First-principles data

compound, space group, method, average volume per atom [Å3/atom], experiment
GaNb4S8, F-43m, PBE, 19.6, "volume 19.14 Å³/atom (293 K, diffraction)"
PdMn, Pm3̄m, PBE, 14.6, volume 15.63 Å³/atom (diffraction)
alpha-sodium vanadium trioxide, -, LAK, 13.7, NaVO3 (Cc): volume 13.74 Å³/atom (diffraction)
witherite (BaCO3), Pnma, LAK, 15.5, volume 15.23 Å³/atom (diffraction)
Rh₃Ce, Pm3̄m, r2SCAN, 16.4, volume 16.28 Å³/atom (diffraction)
cesium vanadium trioxide, Pbcm, r2SCAN+D3, 18.9, volume 19.11 Å³/atom (diffraction)
alpha-trizinc diphosphide, P4₂/nmc, r2SCAN, 18.3, volume 18.59 Å³/atom (diffraction)
strontium digermanide, P3̄m1, r2SCAN+D3, 24.9, volume 25.11 Å³/atom (diffraction)
copper(I) tetrathiophosphate, Pmn2₁, AM05, 16.8, volume 17.52 Å³/atom (diffraction)
andradite garnet Fe₂Ca₃Si₃O₁₂, -, optB86b-vdW, 11.1, "volume 10.98 Å³/atom (350 K, diffraction)"
ferrous orthotitanate, Imma, HSE06, 11.1, Fe2TiO4 (Fd-3m): volume 11.14 Å³/atom (diffraction)
CdI2-type magnesium diiodide, -, optB88-vdW, 34.7, "volume 34.18 Å³/atom (150 K, diffraction)"